Calculated properties

Crystal	Space group	Case	lab value	Theory	Remark	Result
Ba2CaAu3Sn4	P-4m2	neutral Ca-on-Ba antisite, 30-atom cell, from the pure elements	-	GGA-PBEsol	-	ΔE<sub>f</sub> 0.64 eV
Ge3Si3N8	R3	Bi substituting for Ge, 1 in 6	-	GGA-PBEsol	-	theoretical largest energy gap near the Fermi level 1.177 eV; theoretical HOMO-LUMO gap 0.000 eV
B<sub>5</sub>N<sub>4</sub>As	Imm2	Ge replacing B (next to 3 N), on 1 of 25 sublattice sites	-	GGA-PBEsol	-	near-Fermi-level density of states (DOS, window half-width ≈ 0.4 eV) 0.047 states/eV per atom
GeC<sub>2</sub>N<sub>4</sub>	Pn-3m	-	-	r²SCAN	doubtful: the cell is unstable against strain in DFT	elastic stiffness c11 86.74 GPa; elastic stiffness c12 106.4 GPa; elastic stiffness c44 -29.23 GPa
orthorhombic GdAlO<sub>3</sub>	-	-	optical gap 7.08 eV (host exciton energy)	HSE	-	theoretical band gap 6.77 eV
Ta<sub>6</sub>WC<sub>7</sub>	C2/m	(100) surface plane, 9.8 Å thick film	-	r2SCAN+SOC	-	theoretical band gap 0.00 eV
TaNi<sub>4</sub>P<sub>2</sub>	P4<sub>2</sub>/mnm	(001) surface plane, 7.0 Å thick film	-	MACE-MPA-0 (machine-learned potential)	-	E<sub>surf</sub> 1.88 J m-2
Au<sub>2</sub>Ag<sub>7</sub>	P-62m	(10-10) surface plane, 6.9 Å thick film	-	HSE12s	-	theoretical band gap 0.00 eV
ZrTiSe<sub>2</sub>Te<sub>2</sub>	P2/m	free-standing 2D crystal, 3L	-	rVV10	-	near-Fermi-level density of states (DOS, window half-width ≈ 0.2 eV) 0.304 states/eV per atom
TaP	I4<sub>1</sub>md	Mn replacing Ta, 5.56% Mn doping	-	r²SCAN	-	cell length a 3.319 angstrom; cell length c 11.41 angstrom; average bond length at the dopant site (6 nearest neighbors) 2.524 angstrom; ΔV/V (per-atom volumes) -0.225 %
Fr<sub>2</sub>TlTaO<sub>4</sub>	Imm2	neutral Tl-site vacancy, 32 atoms per supercell	-	r2SCAN0	-	theoretical HOMO-LUMO gap 2.544 eV; total spin magnetic moment of the cell 1 μB; maximum site-projected spin moment 0.345 μB
HfTiN2	P63/mmc	neutral N interstitial, 32-atom cell, from the pure elements	-	LAK	doubtful: it includes the strain energy of another functional's geometry	ΔE<sub>f</sub> 4.06 eV
La<sub>6</sub>InPbGe	P-6	-	-	r2SCAN+SOC	-	near-Fermi-level density of states (DOS, window half-width ≈ 0.4 eV) 1.141 states/eV per atom; La<sub>6</sub>InGe<sub>2</sub>–La<sub>6</sub>InPb<sub>2</sub> mixing energy (P-62m endmembers as reference) 1.020 meV/atom
YAsTe	P4/nmm	neutral As vacancy, 48-atom cell, from the pure elements	-	DFT-LDA	doubtful: it includes the strain energy of another functional's geometry	ΔE<sub>f</sub> 1.47 eV
Rh<sub>4</sub>Sn<sub>3</sub>Sb	Pm	neutral interstitial Sn, 32-site supercell, all Δμ = 0 relative to the elemental phases	-	r²SCAN	doubtful: a label or description may not fit the structure that was computed	ΔE<sub>f</sub> 3.02 eV
CsKTe<sub>3</sub>	Cmc2<sub>1</sub>	-	-	MS2	-	m<sub>e</sub>* 0.45 mₑ
Ir<sub>12</sub>Co<sub>2</sub>Ni	I4/m	-	-	PBEsol+DMFT	-	largest persistent d-electron local moment in the paramagnet 0.627 μB; largest equal-time local magnetic moment of any d shell 1.605 μB; quasiparticle mass enhancement 1.314
Mn3Sn2	R-3m	-	-	PBEsol+DMFT	not the ground state	largest persistent d-electron local moment in the paramagnet 1.640 μB; largest equal-time local magnetic moment of any d shell 2.503 μB; quasiparticle mass enhancement 3.816
NbRhNi<sub>2</sub>	Pmmn	-	-	SevenNet-l3i5 (machine-learned potential)	-	atomic volume 13.5 A^3/atom
SrScCuSeTe<sub>2</sub>	Cmcm	neutral Cu-on-Se antisite, 36 atoms per supercell	-	r²SCAN	doubtful	total spin magnetic moment of the cell 0.249 μB; maximum site-projected spin moment 0.027 μB
TlKS	Pnma	-	-	HSE	-	m<sub>e</sub>* 0.56 mₑ
Mg<sub>10</sub>LaPd<sub>2</sub>	P-1	neutral Mg-on-Pd antisite, 26 atoms per supercell	-	r2SCAN+SOC	-	near-Fermi-level density of states (DOS, window half-width ≈ 0.4 eV) 0.485 states/eV per atom
Ir2Ni	I4/mmm	(110) surface, 9.5 Å film	-	r²SCAN	-	WF 5.38 eV
Ta7Ir6	R-3m	(10-11) surface, 8.9 Å film	-	r²SCAN	-	mean NN distance 2.635 angstrom; geometric slab thickness excluding atomic radii 8.245 angstrom; minimum distance between any two atoms 2.553 angstrom